Computed values

Formula & Symmetry & System & lab value & Functional & Remark & Result \\
\hline
ordered CdS$_{0.75}$Se$_{0.25}$ & P3m1 & - & - & HSE06@PBE & - & calculated band gap 1.6 eV \\
Mn$_2$FeNi & P4/mmm & - & - & SevenNet-l3i5 (machine-learned potential) & doubtful: it relaxed to a cell whose proportions differ from the given one's by over 8% & elastic constant C44 99.21 GPa; Poisson's ratio (Hill average) 0.304 \\
Li4Ni3WO8 & R-3m & - & - & PBE+U & - & magnetic moment 0.4 μB per atom \\
TlSe-type In$_{0.5}$Ga$_{0.5}$Se & - & (110) plane strained biaxially by +1.5% & unstrained In0.5Ga0.5Se (I4/mcm): a = 8.051, c = 6.317 Å (X-ray diffraction) & r2SCAN & - & lattice constant a 8.131 Å; lattice constant c 6.426 Å; density 5.356 g/cm³; mean distance to the nearest neighbour 2.633 Å; shortest distance from Ga to its first shell of neighbours 2.439 Å; longest distance from Ga to its first shell of neighbours 2.443 Å \\